PbTi3O7 in P21/m / DFT-HSE06 / ε∞ 5.35 / lowest zone-centre optical mode frequency 51 cm⁻¹ / maximum phonon frequency ω_max at Γ (with NAC) 931 cm⁻¹
ScAl3O6 in Cm, temperature: 300, grain: 20 / Boltzmann equation in the hybrid HSE06 / average lattice thermal conductivity at 300 K from the Boltzmann transport equation (HSE06) 17.09 W/m-K / smallest principal value of the HSE06 BTE lattice thermal conductivity tensor at 300 K 11.81 W/m-K / lattice thermal conductivity anisotropy ratio κ_max/κ_min at 300 K (BTE, HSE06) 1.97 / average phonon linewidth-to-frequency ratio at 300 K from the Boltzmann transport equation with HSE06 1.19 % / relative coherence contribution to the lattice thermal conductivity at 300 K (BTE, HSE06) 2.54 % / directionally averaged HSE06 κL at 300 K with 20 nm grains 6.8 W/m-K
Zn10Si9As12P4Te4 in I-4, gap: HSE06, wavelength: 800, thickness: 500 / HSE06 (with r2SCAN's spin-orbit coupling added) / calculated Eg (with SOC) 1.74 eV / calculated Eg^dir − Eg (with SOC) 0.01 eV
LiHfPdIn in F-43m, temperature: 600, bands: hse06, carriers: holes, doping: 19 / r2SCAN's bands fitted to HSE06's (with spin-orbit coupling) / band gap used in the calculation (HSE06 with spin-orbit coupling) 0.74 eV
Ti3NbN4 in P63/mmc / DFT-r2SCAN / density 6.21 g/cm3 / E_coh 6.73 eV per atom / density of states at the Fermi level 0.493 per eV per atom
Ca2CuWO6 in P-1, temperature: 300 / r2SCAN+U (remark: without scattering by spins) / r2SCAN+U Boltzmann-transport lattice thermal conductivity κl along the highest-κ direction at 300 K 4.06 W/m-K / average κL at 300 K without isotope scattering (r2SCAN+U, phonon BTE) 3.46 W/m-K / κL along a at 300 K (BTE, r2SCAN+U) 3.21 W/m-K / b-axis lattice thermal conductivity κl at T = 300 K from Boltzmann transport theory at the r²SCAN+U level 2.95 W/m-K / c-axis lattice thermal conductivity at 300 K from the Boltzmann transport equation with r2SCAN+U 4.04 W/m-K
HgAsP in Pna21 / DFT-r2SCAN / magnetic moment 0.00 μ_B/atom
Zn3MnO4 in P-43m / r2SCAN+U / shear modulus G 35 GPa / E 98 GPa
Cs2W3Mo3Te3Se3 in P-6 / G0W0 with spin-orbit coupling / calculated VBM–CBM gap 0.49 eV
alpha-SnSe in Pnma / DFT-r2SCAN / bulk modulus 24 GPa; vs measured: bulk modulus = 31.1 GPa (alpha-SnSe, GeS type, orthorhombic Pnma, synchrotron powder XRD in DAC)
ZrNbO3N in Pca21 / HSEsol / formation energy -2.79 eV per atom
Zn7(CN2)6(OH)F in Imm2, (010) surface / r2SCAN+rVV10 / surface energy γ 0.64 J/m²
KCu3S2 in R-3m / DFT-HSE06 / calculated min. direct gap 2.14 eV; vs measured: KCu3S2 (C2/m): band gap = 1.46 eV (powder, UV-vis absorption)
LiScMg2Sn2 in P-4m2, temperature: 300, grain: 50 / Boltzmann equation in PET-MAD, on a structure that the potential relaxed and DFT didn't / κl,avg (grain size 50 nm, 300 K, MLIP-BTE) 2.56 W/m-K
W2RhPt3 in Pmn21 / the bands' velocities (r2SCAN, with PBEsol's spin-orbit correction) / unscreened plasma frequency (r2SCAN, spin-orbit corrected where applicable) 3.50 eV
YRh2In in Fm-3m / DFT-r2SCAN / V/N 18.0 A^3/atom